DFT results

Formula & Symmetry & Case & experiment & Theory & Remark & Theoretical E_g [eV] \\
\hline
ScYN2 & P4/mmm, no. 123 & - & - & MS2 & - & 0.3 \\
IrMn & C2/m, no. 12 & biaxially strained by -1.5% in the (001) plane & - & PBEsol & - & 0.0 \\
Cu2InGaO4 & P-3m1 & at 3 GPa & - & GW (G0W0@PBE) & - & 1.7 \\
Si2CGe & P3m1, no. 156 & sheared by +4.5% between the [11-20] and [1-100] axes & - & PBE+D3(BJ) & - & 0.0 \\
YF3 & P-3m1, no. 164 & pressurized to 12 GPa & - & AM05 & - & 7.6 \\
ZnSn3O4 & P4mm & - & - & HSE06@PBE & - & 1.8 \\
Sb2SeTe2 & - & freestanding sheet, ε_biax = +1% in plane & - & HSE06@PBE & doubtful: the step to a band edge, which was taken from another method's bands, may not hold here & 1.1 \\
InGaTe2 & P-6m2 & - & - & PBE0 & - & 1.4 \\
Sc2O3 & P-3m1 & - & Sc2O3 (cubic, Ia-3): band gap 6.0 eV & revPBE & - & 3.5 \\
BAs & - & sheet & - & HSE06@PBE & - & 1.2 \\
InBN2 & P-4m2, no. 115 & +0.5% uniaxial strain parallel to [110] & - & HSE06@PBE & - & 1.8 \\
TaO2F & P4/mmm, no. 123 & - & TaO2F (Pm-3m): optical gap 4.1 eV (powder, diffuse reflectance) & HSE06@PBE & - & 3.4 \\
hexagonal ZnTe & P6_3mc, no. 186 & - & ZnTe (P63mc): band gap 2.3 eV (nanostructure, micro-photoluminescence of single nanowires at room temperature) & GW (G0W0@PBEsol) & - & 2.3 \\
GeO2 & I41/amd & - & GeO2 (rutile, P42/mnm): band gap 4.68 eV (10 K, optical absorption) & GW (G0W0@PBEsol) & - & 4.6 \\
SiC & P3m1, no. 156 & - & SiC (4H, P63mc): band gap 3.3 eV (approximate) & PBE & - & 1.7 \\
Ba2AsTaO6 & P4/mmm, no. 123 & - & - & r2SCAN & - & 0.0 \\